BaCaSi (P4/nmm, No. 129) was studied in rev-vdW-DF2, where its atomic volume equals 32.6 Å³ per atom.
RuI2 (P-3m1, No. 164) was studied in r2SCAN+rVV10, where its modulus of elasticity in shear equals 20 GPa and its Young's modulus of elasticity equals 50 GPa.
CoWN2 (P6_3/mmc, No. 194) was studied in r2SCAN, where its atomic volume equals 9.7 Å³ per atom.
ScSe2 (C2/m, No. 12) was studied in HSE06, where its electron complexity factor (HSE06) equals 2.4, its me* (HSE06, lightest direction) equals 0.27 m_0, its HSE06 conduction-band effective mass in the heavy-mass direction equals 1.05 m_0, its minimum same-k energy spacing from the lowest conduction band to the next near the conduction band minimum in HSE06 equals 0.69 eV, its assured electron Fermi-surface complexity factor Nv*K* at the HSE06 level equals 2.4 and its assured conduction-band density of states effective mass at the HSE06 level equals 0.83 m_0.
MgBe2P2 (P-3m1, No. 164) was studied in TASK, where its calculated direct–fundamental bandgap difference (TASK) equals 1.73 eV.
AlB2-type NbB2 (P6/mmm) was studied in linear response in r2SCAN, where its EPC constant λ equals 0.81. When it is measured, the electron–phonon coupling constant is 0.36 (polycrystal, by McMillan's formula, McMillan formula from calorimetric Tc and Debye temperature).
Within r2SCAN+rVV10, the (10-16) surface plane of NiPtS2Br2 (P-3m1, No. 164) is found to have a surface energy per unit area of 0.54 J m⁻².
Within r2SCAN, CaLa2ZnTi2O9 (P2_1/c, No. 14) (gap: HSE06, wavelength: 589, thickness: 500) is found to have a calculated Kane energy at the minimum direct band gap of 0.00 eV.